{"compound": "Pd", "method": "EAM (force field)", "volume per atom [Å³/atom]": 14.7, "observed": "volume = 14.75 Å³/atom (diffraction)"}
{"compound": "WSSe", "space_group": "P-3m1", "method": "PBE+D3(BJ)", "volume per atom [Å³/atom]": 18.6}
{"compound": "FeB", "space_group": "Pnma", "method": "PBEsol", "volume per atom [Å³/atom]": 7.7, "observed": "volume = 8.23 Å³/atom (300 K, diffraction)"}
{"compound": "WP2", "space_group": "C2/m", "method": "PBEsol", "volume per atom [Å³/atom]": 14.4, "observed": "volume = 14.60 Å³/atom (diffraction)"}
{"compound": "lonsdaleite Si", "method": "PBEsol", "volume per atom [Å³/atom]": 20.1, "observed": "Si (Fd-3m): volume = 20.02 Å³/atom (diffraction)"}
{"compound": "ThFe3", "space_group": "R-3m", "method": "PET-OMat-S (machine-learned potential)", "volume per atom [Å³/atom]": 15.8, "observed": "volume = 16.27 Å³/atom (diffraction)"}
{"compound": "BeZn2S3", "space_group": "P3m1", "method": "r2SCAN", "volume per atom [Å³/atom]": 17.8}
{"compound": "Sb4SeS3I4", "space_group": "Pm", "method": "PBE+D3(BJ)", "volume per atom [Å³/atom]": 29.3}